* V8CrMo3 (C2/m): DFT-HSE06 density of states within about 0.4 eV of the Fermi level 0.863 states/eV per atom
* Mo4GaTe4Se4 (F-43m), ε_biax = +1.5% in the (001) plane, all other strains zero: TM (remark: doubtful: the smearing may have much effect on the result) net moment 0.07 μB per atom
* CdHg2S2Se (C2): rev-vdW-DF2 mean electron mass 0.66 electron masses
* CaCoRuGe2 (C2): vdW-DF3-opt2 (remark: doubtful: it includes the strain energy of another functional's geometry) energy relative to the I-4m2 order -4.794 meV/atom
* ordered In0.5Ga0.5N (P-3m1), lattice fixed to that of InAlN2: DFT (LDA) computed smallest direct gap 1.118 eV [lab value: In0.5Ga0.5N (alloy, wurtzite, P63mc): band gap = 1.75 eV (film, 295 K, optical absorption)]
* BaRu2SiP (I4mm), uniaxial [001] strain of -2%: DFT-r2SCAN computed band gap 0.00 eV
* NiSeBr (C2/m), on the lattice of PdSeBr: r2SCAN+rVV10 mean electron mass 0.77 electron masses
* VMo2 (I4/mmm): GW (G0W0 from PBEsol) density of states within about 0.2 eV of the Fermi level 0.426 states/eV per atom, mean Fermi velocity 7.117 10⁵ m/s
* thortveitite-type Sc2Ge2O7 (C2/m): B3LYP computed smallest direct gap 6.646 eV
* Pt5Ni7 (Pmmm): DFT-PBEsol density of states within about 0.4 eV of the Fermi level 1.514 states/eV per atom, spin polarisation near the Fermi level -41.76 %, largest spin moment on one atom 0.730 μB, energy relative to the P2 structure 7.05 meV/atom
* MnFe4Pt3Co4 (Pmmm): PBEsol+DMFT largest lasting moment of a d shell in the paramagnet 3.722 μB, largest instantaneous moment of a d shell 3.861 μB
* CsScS2 (P63/mmc): DFT-PBEsol volume 24.8 Å³ per atom